Simulation summary

Within DFT-HSE06, Zr3CoNi2Al3 (P-62m) is found to have a cell volume per atom of 15.7 Å³/atom.
Within DFT-PBEsol, CaO (Cmcm) is found to have a cell volume per atom of 14.7 Å³/atom. Measurements on CaO (Fm-3m) find a volume of 13.95 Å³/atom (298 K, diffraction).
Within DFT-r2SCAN, GeSi (Imm2, No. 44) (at 1.5 GPa) is found to have a cell volume per atom of 22.1 Å³/atom.
Within MACE-MPA-0 (machine-learned potential), MgSc2Zr (P4/mmm) is found to have a cell volume per atom of 23.4 Å³/atom.
INTh (P4/nmm, No. 129) was studied in HSE06+D3(BJ), where its cell volume per atom equals 24.4 Å³/atom.
Cd3Hg2Se5 (I-4m2, No. 119) (-1% uniaxial strain along [100]) was studied in MACE-MPA-0+D3(BJ) (machine-learned potential), where its cell volume per atom equals 29.2 Å³/atom.
AgCa10Cu (I4/mmm, No. 139) was studied in DFT (LDA), where its cell volume per atom equals 33.3 Å³/atom.
Within DFT-PBEsol, Cu5Ga (Cmmm) (-1% biaxial strain in the (001) plane) is found to have a cell volume per atom of 11.7 Å³/atom.
wurtzite BeO (P6_3mc, No. 186) (+2% biaxial strain in the (10-10) plane) was studied in DFT-r2SCAN, where its cell volume per atom equals 7.1 Å³/atom. Measurements on unstrained BeO (P63mc) find a volume of 6.90 Å³/atom (diffraction).
OsGa (Pm-3m) was studied in HISS, where its cell volume per atom equals 13.5 Å³/atom.
Sr4RuN4 (C2/c) was studied in SevenNet-0 (machine-learned potential), where its cell volume per atom equals 18.9 Å³/atom.
Within DFT-r2SCAN, BaCaS2 (R-3m) (-0.8% biaxial strain in the (0001) plane) is found to have a cell volume per atom of 27.6 Å³/atom.